Crystal; Symmetry; lab value; Functional; Volume [Å^3/atom]
monoclinic Cu1 Fe1 O5 P1; #15; Cu1 Fe1 O5 P1 (Pnma): volume 10.77 Å³/atom (diffraction); r2SCAN+rVV10; 10.9
CaH2; Cmce; CaH2 (Pnma): volume 12.23 Å³/atom (293 K, diffraction); PBE; 12.6
tetragonal Br5 K1 Pd1 Tl2; #123; -; r2SCAN+rVV10; 32.9
tetragonal Na1 Se2 Tl1; #122; -; PBE; 33.5
orthorhombic B4 Fe1 Os1 Zr4; #25; -; PBE; 13.0
monoclinic La2 Ni1 O6 Sc1; #12; -; r2SCAN+U; 12.3
KTcF6; R-3; -; r2SCAN+rVV10; 13.9
monoclinic As1 H6 Li1 O6; #4; -; r2SCAN+rVV10; 7.1